Calculated properties

Crystal  Space group  System  Functional  Remark  Result  lab value
La$_{9}$ScSn$_{2}$  P4/mmm  -  DFT-r2SCAN  -  cell parameter a 5.067 angstrom; cell length c 15.35 angstrom  -
rubidium magnesium trichloride (RbMgCl$_{3}$)  P6$_{3}$/mmc  neutral Rb vacancy (V$_{Rb}$) (site 2 of 2), supercell of 40 atoms  DFT-r2SCAN  doubtful: the moment doesn't fit the electron count, so bands are partly filled on this k-mesh  calculated widest gap in the density of states around E$_{F}$ 5.664 eV; calculated energy of the lowest unoccupied state relative to the highest occupied state 0.000 eV  -
CoGeU  Pnma  (010) surface plane, t$_{film}$ = 8.7 Å  BEEF-vdW  doubtful: it includes the strain energy of another functional's geometry  surface energy γ 1.47 J/m²  -
Au$_{2}$MgO$_{4}$  C2/c  neutral Mg vacancy (V$_{Mg}$), supercell of 28 atoms  DFT-r2SCAN  -  mean radial shift ⟨Δr⟩ of the defect's first neighbours (negative if inward) 0.137 angstrom; greatest distance moved by any host atom 0.406 angstrom  -
Co$_{8}$Ge$_{4}$LiZn$_{3}$  I4/mmm  -  DFT-r2SCAN  -  electronic DOS in a window of about ±0.4 eV centered on the Fermi energy 0.479 states/eV per atom; mixing enthalpy with respect to P4/mmm Co$_{2}$ZnGe and P4/mmm Co$_{2}$LiGe -31.52 meV atom⁻¹  -
Cr2Pt6B  -  (111) film, about 14 Å thick (on the ordered crystal's own axes), with V for the outermost Cr  HSE12  -  magnetic moment per atom 0.68 μ_B/atom  -
CoIr$_{4}$Si$_{3}$Y$_{2}$  P$\bar{4}$m2  -  DFT-HSE06  -  electronic DOS in a window of about ±0.4 eV centered on the Fermi energy 0.386 states/eV per atom; near-E$_{F}$ spin polarization -1.41 %; maximum atom-resolved spin moment 2.222 Bohr magnetons  -
YPd5Si  P4/mmm  Cu substituting for Pd (12-fold site), 1 in 20  AM05  -  electronic DOS in a window of about ±0.4 eV centered on the Fermi energy 0.184 states/eV per atom  -
AgMgP  F$\bar{4}$3m  (110) surface plane, t$_{film}$ = 10.7 Å  PET-OMat-S (machine-learned potential)  -  surface energy γ 0.65 J/m²  -
InPd  C2/m  (100) surface plane, t$_{film}$ = 12.2 Å  DFT-HSE06  -  calculated energy band gap 0.00 eV  bulk InPd (B2, Pm-3m): band gap 0 eV (a metal, no gap)
AgCoLa$_{2}$  P2$_{1}$/m  -  DFT-r2SCAN  -  V/N 25.4 A^3/atom  -
ordered Hf$_{1.5}$Zr$_{0.5}$CN  R3m  neutral C vacancy (V$_{C}$) (next to 6 Hf), supercell of 32 atoms  DFT (LDA)  -  electronic DOS in a window of about ±0.4 eV centered on the Fermi energy 0.255 states/eV per atom  -
ordered FePd$_{2}$Se$_{0.5}$S$_{1.5}$  Cm  -  HSE12s  -  calculated energy band gap 0.00 eV  -
Ca$_{4}$Ir  I4$_{1}$/amd  (001) surface plane, t$_{film}$ = 6.1 Å  DFT-HSE06  -  electronic DOS in a window of about ±0.4 eV centered on the Fermi energy 0.578 states/eV per atom  -
rubidium triiodide (RbI$_{3}$)  Pnma  (010) surface plane, t$_{film}$ = 13.1 Å  HISS  doubtful: it includes the strain energy of another functional's geometry  surface energy γ 0.05 J/m²  -
AlGaMgPt$_{2}$  Fmm2  -  PET-MAD-S 1.6 (machine-learned potential)  -  V/N 16.7 A^3/atom  -
Co$_{8}$Fe$_{3}$Ni$_{2}$Ru$_{3}$  Fmm2  -  SevenNet-l3i5 (machine-learned potential)  -  ω$_{max}$(Γ) of the simulation cell 322.1 cm-1  -
K$_{2}$S$_{2}$Se$_{2}$SrZn$_{2}$  Cm  -  DFT-r2SCAN  -  calculated energy band gap 2.25 eV  -
NTaV  P3m1  (11$\bar{2}$0) surface plane, t$_{film}$ = 4.5 Å  optPBE-vdW  doubtful: it includes the strain energy of another functional's geometry  surface energy γ 2.87 J/m²  -
C$_{2}$CrTi  P6$_{3}$/mmc  Si substituting for C (Si$_{C}$), site fraction 1/16  DFT-HSE06  doubtful: it includes the strain energy of another functional's geometry  substitution energy 2.93 eV  -
L21 AlCo$_{2}$Fe  -  -  MGGAC  -  electronic DOS in a window of about ±0.4 eV centered on the Fermi energy 0.335 states/eV per atom; near-E$_{F}$ spin polarization 6.87 %; maximum atom-resolved spin moment 2.954 Bohr magnetons  CoFe0.5Al0.5 (Pm-3m): ordered moment 2.68 μB (film, 10 nm, for Fe, 300 K, XMCD sum rules)
Ba$_{5}$Ca  Amm2  -  r2SCAN+SOC  -  electronic DOS in a window of about ±0.2 eV centered on the Fermi energy 1.461 states/eV per atom  -
cadmium indium selenide (CdIn$_{2}$Se$_{4}$)  I$\bar{4}$2m  neutral Cd vacancy (V$_{Cd}$), supercell size: 28 atoms, reference: pure elements  SCAN+rVV10  doubtful: it includes the strain energy of another functional's geometry  formation energy 2.97 eV  -
Fe5O8  -  (110) film, about 10 Å thick, with S for the outermost O  DFT-PBEsol  -  magnetic moment per atom 1.08 μ_B/atom  -
Hf$_{5}$Pt$_{3}$  I4/mcm  neutral Hf vacancy (V$_{Hf}$) (15-fold site), 32-atom host supercell, Hf-rich regime  DFT-PBEsol  -  formation energy 2.71 eV  -
In2Al3N5  I-4m2  neutral Al-on-In antisite, 50-atom cell, from the pure elements  DFT-HSE06  doubtful: it includes the strain energy of another functional's geometry  formation energy -3.11 eV  -
Ge$_{2}$Ru$_{3}$Sc$_{3}$Si  P$\bar{6}$2m  (10$\bar{1}$0) surface plane, t$_{film}$ = 12.0 Å  SevenNet-0 (machine-learned potential)  -  surface energy γ 1.61 J/m²  -
VCu2  P6/mmm  (10-10) surface, 10.7 Å film  rev-vdW-DF2  -  work function Φ 5.38 eV  -
AcN$_{4}$VZn$_{2}$  I$\bar{4}$2m  (100) surface plane, t$_{film}$ = 10.7 Å  BEEF-vdW  -  calculated lowest direct bandgap 0.800 eV  -
CHfNNb  P3m1  -  PET-MAD-S 1.6 (machine-learned potential)  -  V/N 11.5 A^3/atom  -
AgNO3  R-3c  Cd substituting for Ag, 1 in 6  DFT-r2SCAN  -  substitution energy -0.58 eV  -
RuNiSi  P3m1  Mn substituting for Ni (next to 3 Ni, 6 Ru and 5 Si), 1 in 12  DFT-r2SCAN  -  substitution energy 0.10 eV  -